Simulation summary

When MoCr5AlGa (Pmm2, orthorhombic) (-1.2% biaxial strain in the (001) plane) is calculated with r²SCAN, the N(E) within ~0.2 eV of E_F is 0.658 states/eV per atom, the energy relative to the unstrained structure is 5.432 meV per atom and the mean biaxial stress (tension positive) is -5.877 GPa.
When Ti5Ru3 (P4/mmm, tetragonal) (+0.8% biaxial strain in the (100) plane) is calculated with SCAN, the N(E) within ~0.2 eV of E_F is 0.737 states/eV per atom.
We ran TM on BaCrS2 (P4/nmm, tetragonal) (+3% biaxial strain in the (001) plane, other dimensions held) and found that its N(E) within ~0.2 eV of E_F is 0.182 states/eV per atom, its spin polarization near the Fermi level is 94.69 %, its largest local magnetic moment (spin contribution) is 3.558 μ_B, its energy relative to the unstrained structure is 20.15 meV per atom and its mean biaxial stress (tension positive) is 4.298 GPa.
When CoAl (cobalt aluminide) (R-3m, rhombohedral) is calculated with MS2, the N(E) within ~0.2 eV of E_F is 0.598 states/eV per atom, the average electron speed at the Fermi level is 4.152 10⁵ m/s, the spin polarization near the Fermi level is -40.23 % and the largest local magnetic moment (spin contribution) is 1.279 μ_B.
When Zn2InAs2 (I4/mmm) is calculated with HSE, the N(E) within ~0.2 eV of E_F is 0.293 states/eV per atom.
When WAu2Ni2 (C2/m, monoclinic) is calculated with r²SCAN, the N(E) within ~0.2 eV of E_F is 0.387 states/eV per atom.
When Mg2PdO3 (Immm, orthorhombic) (+6.75% shear strain between [100] and [010]) is calculated with LAK, the N(E) within ~0.2 eV of E_F is 0.580 states/eV per atom.
When La5Ag4Sn (P4/mmm) (on the lattice of La5Ag4Al) is calculated with AM05, the N(E) within ~0.2 eV of E_F is 1.108 states/eV per atom.
We ran r²SCAN on PtNi7 (P-6m2) (+2.4% biaxial strain in the (0001) plane, other dimensions held) and found that its N(E) within ~0.2 eV of E_F is 1.436 states/eV per atom, its spin polarization near the Fermi level is -78.55 %, its largest local magnetic moment (spin contribution) is 0.866 μ_B and its mean biaxial stress (tension positive) is 10.34 GPa.
When TiAl3-type Pd3In (I4/mmm, tetragonal) is calculated with r²SCAN, the N(E) within ~0.2 eV of E_F is 0.370 states/eV per atom, the average electron speed at the Fermi level is 7.056 10⁵ m/s, the Hill-averaged shear modulus G_H is 47.88 GPa, the Young's modulus (Voigt–Reuss–Hill average) is 130.7 GPa, the C11 is 208.1 GPa and the C12 is 121.8 GPa.
We ran PBEsol+SOC on CrH3 (chromium trihydride) (Pm-3m, cubic) and found that its N(E) within ~0.2 eV of E_F is 0.381 states/eV per atom, its largest local magnetic moment (spin contribution) is 2.306 μ_B and its magnitude of the largest atomic orbital magnetic moment is 0.010 μ_B.
When CrAu3 (Pm-3m, cubic) (+2% biaxial strain in the (001) plane) is calculated with DFT-LDA, the N(E) within ~0.2 eV of E_F is 0.500 states/eV per atom, the average electron speed at the Fermi level is 4.661 10⁵ m/s, the spin polarization near the Fermi level is 2.82 %, the largest local magnetic moment (spin contribution) is 3.731 μ_B, the MAE per atom (> 0 for easy axis) is -0.106 meV per atom and the K_u is -1.050 MJ/m³.
We ran SOGGA on V5Mn4Cu (P4/mmm) and found that its N(E) within ~0.2 eV of E_F is 0.565 states/eV per atom.
When Ba2Li3Se2Te2 (I4/mmm, tetragonal) is calculated with GGA-PBEsol, the N(E) within ~0.2 eV of E_F is 0.178 states/eV per atom.
When CuSbAs2 (I-42d, tetragonal) (-1.5% biaxial strain in the (001) plane) is calculated with HSE, the N(E) within ~0.2 eV of E_F is 0.024 states/eV per atom.
We ran rVV10 on TiMoReS6 (P3m1, trigonal) (at 4 GPa) and found that its N(E) within ~0.2 eV of E_F is 0.444 states/eV per atom, its spin polarization near the Fermi level is 36.87 % and its largest local magnetic moment (spin contribution) is 0.345 μ_B.
When W2Mo2CrC5 (Amm2, orthorhombic) (-1.5% biaxial strain in the (001) plane) is calculated with GGA-PBEsol, the N(E) within ~0.2 eV of E_F is 0.205 states/eV per atom, the energy relative to the unstrained structure is 12.00 meV per atom and the mean biaxial stress (tension positive) is -13.35 GPa.
We ran GGA-PBEsol on V3Te4 (C2/m, monoclinic) (+3% shear strain between [100] and [010]) and found that its N(E) within ~0.2 eV of E_F is 0.741 states/eV per atom, its spin polarization near the Fermi level is 10.08 %, its largest local magnetic moment (spin contribution) is 1.684 μ_B, its energy relative to the unstrained structure is 3.175 meV per atom and its shear stress is 1.624 GPa.
We ran rev-vdW-DF2 on CoSe2 (C2/m) and found that its N(E) within ~0.2 eV of E_F is 0.361 states/eV per atom.
We ran GGA-PBEsol on Mo2Ag3Co3 (Amm2) and found that its N(E) within ~0.2 eV of E_F is 1.092 states/eV per atom, its spin polarization near the Fermi level is -0.19 % and its largest local magnetic moment (spin contribution) is 0.407 μ_B.
We ran TM on LaBi (P4/mmm) (at 4.5 GPa) and found that its N(E) within ~0.2 eV of E_F is 0.483 states/eV per atom.
We ran r²SCAN on MgCdCo2O4 (Cmmm) and found that its N(E) within ~0.2 eV of E_F is 0.474 states/eV per atom, its spin polarization near the Fermi level is -79.96 % and its largest local magnetic moment (spin contribution) is 2.683 μ_B.
When URhSn (P-62m, hexagonal) is calculated with N12, the N(E) within ~0.2 eV of E_F is 1.607 states/eV per atom, the spin polarization near the Fermi level is 83.76 % and the largest local magnetic moment (spin contribution) is 2.104 μ_B. When URhSn (P-62m) is measured, the ordered moment is 2.1 μB (for U, neutron scattering).
When Pd4Zn5 (I4/mmm, tetragonal) is calculated with r²SCAN, the N(E) within ~0.2 eV of E_F is 0.339 states/eV per atom.